Computed values

ordered SnZr0.5Ti0.5O3 in R3m by DFT-PBEsol → conduction-band effective mass 1.30 m0
In6Te2Se3S in Cm by PBE+D3(BJ) → conduction-band effective mass 0.08 m0
WMo2S3Se3 in Cm, 2D form, layer count 2 by DFT-PBE → conduction-band effective mass 0.47 m0
ordered ZnSn0.5Si0.5N2 in Pc by DFT (r2SCAN) → conduction-band effective mass 0.22 m0
Al3In3P5As in P1 by DFT-PBE → conduction-band effective mass 0.15 m0
BiSb3SeSTe4, sheet by DFT-PBEsol → conduction-band effective mass 0.09 m0
In4AlGaP2As4 in P1 by DFT (r2SCAN) → conduction-band effective mass 0.06 m0
ordered PbGeS0.5Se0.5Te in Pmm2 by rev-vdW-DF2 (remark: doubtful: the gap is so narrow that the bands may be inverted) → conduction-band effective mass 0.15 m0
Al10InGaN12 in C2/m by mBJ (remark: doubtful) → conduction-band effective mass 0.42 m0
Bi3SbTe6 in Cm, 2D form, layer count 2 by PBE+D3(BJ) → conduction-band effective mass 0.09 m0
CdI2-type platinum(IV) oxide by DFT (r2SCAN) → conduction-band effective mass 0.88 m0
CaBaHfZrO6 in Pm by DFT (r2SCAN) → conduction-band effective mass 0.66 m0
LaSH in P4/nmm by r²SCAN+SOC → conduction-band effective mass 0.44 m0
Sc2Ga3AlN6 in Cm by AM05 → conduction-band effective mass 0.24 m0
ZnSc2O4 in Fd-3m by DFT-PBE → conduction-band effective mass 0.43 m0
NbMoReS6 in Cm, 2D form, layer count 2 by PBE+D3(BJ) → conduction-band effective mass 0.79 m0
SnGeSi2O8 in Pm by PBEsol+D3(BJ) → conduction-band effective mass 0.32 m0
ordered Cd0.8Zn0.2Se0.8S0.2 in Cm by DFT-PBEsol → conduction-band effective mass 0.07 m0
ScInO3 in R-3 by DFT-PBE → conduction-band effective mass 0.43 m0
MgCdZnTe3 in P63mc by DFT (LDA) → conduction-band effective mass 0.09 m0
ordered In0.5Ga0.5Se0.25S0.75, 2D form by DFT-PBEsol → conduction-band effective mass 0.21 m0
Hf2SnS3Se3 in Cm by DFT-PBE (remark: doubtful: the gap is so narrow that the bands may be inverted) → conduction-band effective mass 0.50 m0
ordered Sn0.2Ge0.8Se0.4Te0.6 in Cm by DFT-PBEsol (remark: doubtful: the gap is so narrow that the bands may be inverted) → conduction-band effective mass 0.10 m0
r-BN in R3m, sheet, 4 layers by LDA (VWN) → conduction-band effective mass 0.49 m0
MgSnGe2O4 in Amm2 by DFT (r2SCAN) → conduction-band effective mass 0.52 m0
ordered Hf0.5Zr0.5O2 in C2/m, 2D form, layer count 2 by rev-vdW-DF2 (remark: doubtful) → conduction-band effective mass 1.36 m0
lead tetrafluoride (PbF4) in I4/mmm by DFT (LDA) → conduction-band effective mass 0.56 m0
GaAlO3 in R32 by DFT-PBEsol → conduction-band effective mass 0.33 m0
Al3Ga3PN5 in P1 by DFT-PBEsol → conduction-band effective mass 0.21 m0
bismuth telluride chloride (BiTeCl) in P6_3mc by r²SCAN+D3(BJ) → conduction-band effective mass 0.21 m0; vs observed: BiTeCl (P63mc): electron mass = 0.191 m_e (doped, in the basal plane, Shubnikov-de Haas oscillations)
CsTlTiF6 in P3m1 by WC (remark: doubtful) → conduction-band effective mass 7.25 m0
ordered NaTa0.5Nb0.5O3 in R3m by mBJ → conduction-band effective mass 0.74 m0